Task: estimate the DFT-PBE result for F1 Mn1 O1 (space group P4₁2₁2, No. 92).
Answer: theoretical band gap 0.51 eV

Q: What does r²SCAN+U give for Cl5 Fr3 Ni1 (space group Cmcm, No. 63)?
A: The theoretical band gap is 3.22 eV.

Task: estimate the DFT (r2SCAN) result for Cs3 I1 O3 Pb1 (space group P6₃/m, No. 176).
Answer: theoretical band gap 2.48 eV

Task: estimate the hybrid DFT (HSE06) result for Au3 Bi2 Na1 Rb2 (space group R3m, No. 160).
Answer: theoretical band gap 1.07 eV

Task: estimate the DFT (r2SCAN) result for Ni8 Y2 Zn9 (space group R3̄m, No. 166).
Answer: theoretical band gap 0.00 eV

Task: estimate the DFT (r2SCAN) result for Pa1 Rb1 S3 (space group Cmcm, No. 63).
Answer: theoretical band gap 1.79 eV

Q: What does hybrid DFT (HSE06) give for SrAl2Ge2 (space group P-3m1)?
A: The theoretical band gap is 0.00 eV.

Q: What does hybrid DFT (HSE06) give for Sc1 Se3 Si1 (space group R3̄, No. 148)?
A: The theoretical band gap is 2.03 eV.

Q: What does GW (G0W0 from r²SCAN) give for Cl1 H1 Sr1 (space group P4/nmm, No. 129)?
A: The theoretical band gap is 6.41 eV.

Q: What does hybrid DFT (HSE06) give for As2PoTe2 (space group Pnma)?
A: The theoretical band gap is 0.29 eV.

Q: What does hybrid DFT (HSE06) give for ordered Ba₀.₅Sr₀.₅BiO₃ (space group R3, No. 146)?
A: The theoretical band gap is 1.27 eV.

Task: estimate the DD-r²SCANH with spin-orbit coupling result for Ge1 Li2 Mg2 O5 (space group P2₁, No. 4).
Answer: theoretical band gap 7.45 eV

Q: What does hybrid DFT (HSE06) give for O8 Ti1 V1 Zr2 (space group I4̄2m, No. 121)?
A: The theoretical band gap is 2.14 eV.

Task: estimate the hybrid DFT (HSE06) result for rutile VO₂ (space group P4₂/mnm, No. 136).
Answer: theoretical band gap 1.85 eV
Experiment gives VO2 (monoclinic M1, P21/c) a band gap of 0.6 eV.

Task: estimate the hybrid DFT (HSE06) result for Li2CO3 (space group C2).
Answer: theoretical band gap 7.10 eV
Experimentally, Li2CO3 (C2/c) has an optical gap of 7.5 eV (roughly, between 7.1 and 7.6 eV by the onset's assumed shape, at 295 K, by reflection electron energy loss spectroscopy).

Q: What does DFT (r2SCAN) give for LiAgGa2S4 (space group I-4)?
A: The theoretical band gap is 2.51 eV.